DFT results

Formula	Symmetry	Case	Functional	Remark	E_form [eV atom⁻¹]	experiment
HfPI	P3m1	-	r²SCAN+rVV10	-	-1.03	-
HoRu₂Ge₂	I4/mmm	-	PBEsol	-	-0.63	-
AuPdSn2	P-3m1	-	PBEsol	-	-0.39	-
ordered Ta₀.₅Nb₀.₅N	Fdd2	-	LDA	doubtful: it includes the strain energy of another functional's geometry	-1.53	-
Li₃Bi₂PS₆	P-3m1	-	PBE	-	-0.61	-
TaMo₃C₄	Cmmm	-	PBE	-	-0.08	-
K2NCl	P-6m2	-	PET-MAD-S 1.6 (machine-learned potential)	-	-1.11	-
Ga₄As	P-43m	-	LDA	-	0.19	-
Tl₃FeF₆	Fm-3m	-	PBE+U	-	-2.30	-
Li₂TeO₃	Cmm2	-	MACE-MPA-0+D3(BJ) (machine-learned potential)	-	-1.75	-
HfMn2	P63/mmc	-	PBEsol	doubtful: it includes the strain energy of another functional's geometry	-0.30	formation enthalpy = -61 kJ/mol (give or take 0.021, by direct synthesis calorimetry)
ordered W₀.₅Mo₀.₅Te₂	P3m1	-	PET-OMAD-S (machine-learned potential)	doubtful: it includes the strain energy of another functional's geometry	-0.15	-
ordered PbGe₀.₅Si₀.₅O₄	Cmm2	-	LDA	doubtful: it includes the strain energy of another functional's geometry	-1.74	-
Au₃Ag₂Cu₂Al₂	P3m1	-	PBE	doubtful: it includes the strain energy of another functional's geometry	-0.13	-
Cs₂AgAuI₃Cl₃	Amm2	Amm2 chemical order, 67% hetero-pairs	r2SCAN	doubtful: it includes the strain energy of another functional's geometry	-1.13	-
InGa2AsBi2	Cm	-	SCAN	doubtful: it includes the strain energy of another functional's geometry	-0.10	-
ordered Mg₀.₂₅Cd₀.₂₅Zn₀.₅O	C2	ordered C2 structure	PBE+D3(BJ)	doubtful: it includes the strain energy of another functional's geometry	-1.60	-
ordered InSe₀.₅S₀.₅	P-6m2	P-6m2 chemical order, 0% hetero-pairs	PBE+D3(BJ)	-	-0.53	-
CsAsCl₄	Cmmm	-	LDA	doubtful: it includes the strain energy of another functional's geometry	-1.21	-
AuBiTe₂O₈	P2	-	PBEsol	doubtful	-0.86	-
SnSi7	P-43m	-	optB88-vdW	-	0.09	-
FeCoPd₂	I-4m2	-	MACE-MPA-0 (machine-learned potential)	-	0.00	-
WSe₂	-	2D sheet	SevenNet-0 (machine-learned potential)	-	-0.64	-
ScBa2BiO6	P4/mmm	-	PBEsol	-	-2.43	-